DFT results

SnSi₃Se₈ in C2, monoclinic was studied in MACE-MPA-0 (machine-learned potential), where its atomic volume equals 28.9 Å³ per atom.

Within r2SCAN+D3(BJ), C₁₆H₈Br₈GaS₄Se₈ in C2/c, monoclinic is found to have a unit-cell edge length a of 38.40 angstrom, a cell parameter along the b axis of 7.151 angstrom, a lattice constant c of 13.04 angstrom, a ρ of 3.283 g cm⁻³, a mean distance to the closest neighbouring atom of 1.565 angstrom and a lattice parameter β (conventional cell) of 109.4 °. Measurements on C16H8Br8GaS4Se8 (C2/c) find a = 38.506, b = 7.214, c = 13.084 Å (293 K, X-ray diffraction, on the paper's own axes).